Calculated properties

When Li3TbTe3 in R-3 is calculated with HSE06 hybrid DFT (remark: 4f levels left out), the calculated E$_{gap}$ is 2.5 eV.

We ran HSE06 hybrid DFT on Rb$_2$SnO$_2$ in P2$_1$2$_1$2$_1$ and found that its calculated E$_{gap}$ is 3.0 eV.

We ran r²SCANh on Mg$_2$CrNb$_2$O$_8$ in C2/c and found that its calculated E$_{gap}$ is 1.4 eV.

We ran r²SCAN+rVV10 on Zr$_4$AuIn$_3$ in P4/mmm and found that its calculated E$_{gap}$ is 0.0 eV.

When cubic perovskite SrZrO$_3$ is calculated with r2SCAN meta-GGA, the calculated E$_{gap}$ is 3.9 eV.

We ran HSE06 hybrid DFT on TiMoN$_2$ in Pmmn and found that its calculated E$_{gap}$ is 0.0 eV.

We ran evGW0 on K$_4$CdAs$_2$ in R$\bar{3}$m and found that its calculated E$_{gap}$ is 1.9 eV.

When Ba2YInSe5 (Cmc21) is measured, the band gap is 2.31 eV (powder, diffuse reflectance). When Ba$_2$YInSe$_5$ in Cmc2$_1$ is calculated with HSE06 hybrid DFT, the calculated E$_{gap}$ is 2.0 eV.

We ran an optimally tuned hybrid with spin-orbit coupling on Ba$_3$Si$_2$As$_4$ in C2/c and found that its calculated E$_{gap}$ is 1.5 eV.

When Tl2MnSnTe4 in I-42m is calculated with HSE06 hybrid DFT, the calculated E$_{gap}$ is 1.1 eV.

We ran r2SCAN meta-GGA on BaMg$_5$As$_4$ in P$\bar{3}$m1 and found that its calculated E$_{gap}$ is 1.2 eV.

When ZnSe0.8S0.2 (P63mc) is measured, the band gap is 2.84 eV (nanostructure, UV-vis absorption edge). When ordered ZnSe$_{0.8}$S$_{0.2}$ in R3m is calculated with HSE06 hybrid DFT, the calculated E$_{gap}$ is 2.5 eV.

We ran HSE06 hybrid DFT on Ba$_2$La$_2$MgZr$_3$O$_{12}$ in P1 and found that its calculated E$_{gap}$ is 5.2 eV.

We ran GW (G0W0 from r²SCAN) on Li$_2$Ti$_4$O$_9$ in P$\bar{3}$c1 and found that its calculated E$_{gap}$ is 4.9 eV.

We ran HSE06+D3 on Ga$_2$Se$_5$ in C2/c and found that its calculated E$_{gap}$ is 2.2 eV.

When BaCuGa in P2$_1$3 is calculated with rev-vdW-DF2, the calculated E$_{gap}$ is 0.0 eV.

When Y2O2Se in P-3m1 is calculated with HSE06 hybrid DFT, the calculated E$_{gap}$ is 3.1 eV.

We ran HSE06 hybrid DFT on CeAgPO in R-3m and found that its calculated E$_{gap}$ is 1.1 eV.

When SrW$_2$O$_6$ in Pnma is calculated with HSE06 hybrid DFT, the calculated E$_{gap}$ is 0.0 eV.

When GdRb3Br6 in C2 is calculated with HSE06 hybrid DFT, the calculated E$_{gap}$ is 5.6 eV.

In experiments on SrSnO3 (Pnma), the optical gap is 3.88 eV (298 K, direct allowed transition, undoped, UV-visible absorption). We ran HSE06 hybrid DFT on orthorhombic SrSnO3 in Pnma and found that its calculated E$_{gap}$ is 3.5 eV.

In experiments on Sb2Se3 (Pnma), the band gap is 1.2 eV (300 K). We ran r²SCAN+rVV10 on rhombohedral Sb$_2$Se$_3$ and found that its calculated E$_{gap}$ is 0.1 eV.

When NiMnIn2O6 in P21/c is calculated with HSE06 hybrid DFT, the calculated E$_{gap}$ is 3.1 eV.

When CdGaSbTe in R3m is calculated with HSE06 hybrid DFT, the calculated E$_{gap}$ is 0.7 eV.